formula  space group  system  experimental value  theory  remark  result
VCo₃  No. 221  -  VCo3 (P6/mmm): volume = 11.21 Å³/atom (diffraction)  SevenNet-l3i5 (machine-learned potential)  -  atomic volume 10.9 Å³ per atom
AlB2-type YB₂  No. 191  -  band gap = 0 eV (metallic, no gap)  HSE  -  calculated Eg 0.00 eV
AgAuAl₂  No. 6  1/1 superlattice  -  DFT-LDA  doubtful: it includes the strain energy of another functional's geometry  E_f -0.28 eV per atom
SnZnS₂  -  atomically thin sheet, 180°-twisted bilayer with S in the hollow position  -  GGA-PBEsol  doubtful  WF 3.42 eV
Ir₂Co₃Ni₃  No. 25  1/1 superlattice  -  TM  -  net magnetic moment μ 1.02 μB/atom
Ni₂ZrTi  No. 6  1/1 superlattice  -  r²SCAN  -  atomic volume 15.1 Å³ per atom
AlB2  P6/mmm  -  -  r²SCAN  -  D(E) averaged from about 0.4 eV below to about 0.4 eV above EF 0.117 states/eV per atom
CuHg₂BSe₄  No. 82  -  -  MACE-MPA-0+D3(BJ) (machine-learned potential)  -  C44 27.04 GPa; maximum zone-centre phonon frequency ω_max of the modelled cell 488.0 1/cm; Poisson's ratio from the Hill-averaged bulk and shear moduli 0.378; longitudinal sound velocity vl (polycrystalline) 3.472 km/s; polycrystalline shear wave velocity 1.540 km/s; Debye temperature (elastic) 183.3 K
Nb₅V₅Pd₂  No. 51  2/2 superlattice  -  GGA-PBEsol  -  atomic volume 15.3 Å³ per atom
Sr3CaAg2Sb2  P-4m2  -  -  r²SCAN  doubtful: the gap is so narrow that the bands may be inverted  me* 0.16 m_0
MnCo₆Pt  No. 25  -  -  MACE-MPA-0 (machine-learned potential)  -  Debye temperature (elastic) 406.3 K
YLa3O  Pm-3m  -  -  GGA-PBEsol  -  atomic volume 26.4 Å³ per atom
Ru₂BiSb  No. 26  1/1 superlattice  -  BLYP  doubtful: it includes the strain energy of another functional's geometry  E_f 0.38 eV per atom
Pb2CdSnS4  P2/m  -  -  MACE-MPA-0 (machine-learned potential)  -  bulk modulus K 53 GPa
Sr₂La₂LiCuS₂Te₄  No. 38  1/1 superlattice  -  PET-OMat-S (machine-learned potential)  -  maximum zone-centre phonon frequency ω_max of the modelled cell 355.9 1/cm
Ti2Ta2Ru2Co3Ni3  R3m  1 + 1 superlattice  -  r2SCAN+rVV10  -  D(E) averaged from about 0.4 eV below to about 0.4 eV above EF 1.257 states/eV per atom
Fe₂CoNi₂Ir₇  No. 65  1/1 superlattice  -  r²SCAN  -  calculated Eg 0.00 eV
SrPt₂GeSi  No. 129  -  -  HSE  doubtful: it includes the strain energy of another functional's geometry  E_f -0.94 eV per atom
PtCo4  I4/m  -  -  PBEsol+DMFT  -  largest local d moment surviving at long times in the paramagnet 0.827 μ_B; maximum instantaneous local moment of a d shell 1.645 μ_B; mass enhancement factor 2.273
ZrTi₂NiSi₄  No. 6  -  -  r²SCAN  -  E_f -0.56 eV per atom
A15 Nb₃Te  -  -  -  GGA-PBEsol  -  atomic volume 17.8 Å³ per atom
MgZn₃Hg₂TeSSe₄  No. 8  1/1 superlattice  -  r²SCAN  -  atomic volume 25.8 Å³ per atom
MgCdY₆Al₄  No. 123  1/1 superlattice  -  GGA-PBEsol  -  atomic volume 23.7 Å³ per atom
NiAs-type AlAs  No. 194  -  AlAs (zincblende, F-43m): band gap = 2.15 eV (300 K, indirect)  LAK  -  calculated Eg 0.00 eV
MoWCr₁₀  No. 51  2/2 superlattice  -  r²SCAN  -  crystallographic density Dx 9.163 g cm⁻³; average nearest-neighbor distance ⟨dNN⟩ 2.442 Å; lattice constant a 12.22 Å; unit cell dimension b 2.894 Å; unit cell dimension c 8.193 Å; average distance from Mo to its 8 nearest neighbors 2.528 Å
Sc₄RuCo  No. 97  -  -  PET-OMat-S (machine-learned potential)  -  C44 9.99 GPa; Poisson's ratio from the Hill-averaged bulk and shear moduli 0.388; longitudinal sound velocity vl (polycrystalline) 4.858 km/s; polycrystalline shear wave velocity 2.079 km/s; Debye temperature (elastic) 260.3 K
Y₂InGaC₂O₂  No. 156  1/1 superlattice  -  r²SCAN  -  mh* (harmonic average over directions) 0.568 m_0
CrSCl  -  atomically thin sheet, bilayer, 180° twist, Cl on top of Cr  -  r2SCAN+rVV10  -  net magnetic moment μ 1.00 μB/atom
RuPS  No. 14  -  -  GGA-PBEsol  -  E_f -0.69 eV per atom
BaSrNi₂S₆  No. 164  2/2 superlattice  -  r2SCAN+rVV10  doubtful: the average over energy may be far from the value at the Fermi level itself, and can even change the other way  D(E) averaged from about 0.4 eV below to about 0.4 eV above EF 0.387 states/eV per atom
Sr2MnZnO2S2  P3m1  -  -  HSE  -  net magnetic moment μ 0.62 μB/atom
CrFeSi₂  No. 225  -  -  DFT-LDA  doubtful  atomic volume 10.6 Å³ per atom